Computed values

crystal; symmetry; system; method; remark; result; experimental value
GdInO3; P63cm; -; SCAN+rVV10; -; max. atomic spin moment ms 6.833 μB; -
IrGe2; Fm-3m; (110) surface, 16.7 Å film; r²SCAN; -; surface energy 1.1 J m⁻²; -
BaSn₂Te₃ (barium tin telluride); Pmc2₁, orthorhombic; (110) surface, 12.3 Å thick layer; HSE; -; computed minimum vertical band gap 1.066 eV; -
Y₃NiAl₃ intermetallic; P-1, triclinic; substitutional Au impurity at the Ni site (Au_Ni), 1 out of 4; r²SCAN; doubtful: the average over energy may be far from the value at the Fermi level itself, and can even change the other way; electronic density of states near the Fermi level (within about 0.4 eV) 0.780 states/eV per atom; -
TaNbCo₃Cu intermetallic; R3m, rhombohedral; -; vdW-DF3-opt1; -; electronic density of states near the Fermi level (within about 0.4 eV) 1.346 states/eV per atom; -
ZrSnS3Te; P3m1; neutral Li interstitial, 24-atom cell, from the pure elements; MACE-MPA-0 (machine-learned potential); doubtful: it includes the strain energy of another functional's geometry; defect formation energy -1.5 eV; -
LaY2In3Te6; C2/m; Sb substituting for Te (site 2 of 2), 1 in 18; WC; doubtful: it includes the strain energy of another functional's geometry; substitutional energy 1.1 eV; -
GaAlAsSb; P-4m2, tetragonal; neutral interstitial Cu (Cuᵢ), 32 atoms per supercell, pure elements as reference; HSE; doubtful: it includes the strain energy of another functional's geometry; defect formation energy 1.7 eV; -
CdCl2; R-3m; sheet, 3 layers; vdW-DF-cx; -; computed minimum vertical band gap 3.672 eV; bulk CdCl2 (R-3m): band gap = 6.4 eV (single crystal, near-normal-incidence reflectance)
AuSn₂Sb (gold tin antimonide); R3m, rhombohedral; (11-20) surface, 6.2 Å thick layer; BEEF-vdW; -; vacuum work function 4.5 eV; -
ZnCN₂ (zinc cyanamide); C2, monoclinic; substitutional Ga impurity at the C site (Ga_C), 1 out of 8; GGA-PBEsol; doubtful: the cell isn't fully relaxed; "computed maximum bandgap in the neighbourhood of the Fermi energy 2.358 eV; computed energy separation between the highest filled and lowest empty states 0.083 eV"; undoped ZnCN2 (I-42d): band gap = 4.32 eV (indirect gap)
moissanite-6H (silicon carbide); -; substitutional Mg impurity at the Si site (Mg_Si) (site 3 of 3), 1 out of 24; SCAN+rVV10; -; "net magnetic moment of the simulation cell (spin only) 2 μB; max. atomic spin moment ms 0.293 μB"; -